First-principles data

Q: What does SevenNet-0+D3(BJ) (machine-learned potential) give for Ca2ZnO3 (P-3m1)?
A: The cell volume per atom is 12.3 Å3/atom.

Task: estimate the DFT (r2SCAN) result for Cd3MgSeTe3 (R3m).
Answer: cell volume per atom 33.0 Å3/atom

Measurements on PtSe2 (P-3m1) find a volume of 20.18 Å³/atom (diffraction).
Q: What does rev-vdW-DF2 give for PtSe2 (P63/mmc)?
A: The cell volume per atom is 20.8 Å3/atom.

In experiments on GeO2 (P42/mnm), the volume is 9.20 Å³/atom (diffraction).
Task: estimate the DFT (r2SCAN) result for GeO2 (germania) (Pbca).
Answer: cell volume per atom 9.7 Å3/atom

Task: estimate the AM05 result for Ta2V3Rh (R-3m).
Answer: cell volume per atom 14.7 Å3/atom

Q: What does DFT-PBEsol give for AgPd3Sc2 (P4mm) (+1% (001) biaxial strain)?
A: The cell volume per atom is 16.9 Å3/atom.

Q: What does SevenNet-l3i5+D3(BJ) (machine-learned potential) give for ZrHf3S8 (R-3m) (under uniaxial strain of +1.2% in the [1-100] direction)?
A: The cell volume per atom is 22.3 Å3/atom.

In experiments on GaCd2AgS4 (Pmn21), the volume is 23.30 Å³/atom (293 K, diffraction).
Q: What does PET-MAD-S 1.6 (machine-learned potential) give for GaCd2AgS4 (Pmn2_1)?
A: The cell volume per atom is 23.4 Å3/atom.

Q: What does HSE06+D3 give for alpha-oxygen (C2/m) (under 1.5 GPa)?
A: The cell volume per atom is 15.6 Å3/atom.

Task: estimate the DFT (LDA) result for Ni2HfY (P4/mmm).
Answer: cell volume per atom 16.4 Å3/atom

Task: estimate the SevenNet-0 (machine-learned potential) result for PdCuAuIn (Pmmm) (at 3 GPa).
Answer: cell volume per atom 16.2 Å3/atom

Q: What does hybrid DFT (HSE06) give for AuIrZr2 (Pmc2_1)?
A: The cell volume per atom is 19.3 Å3/atom.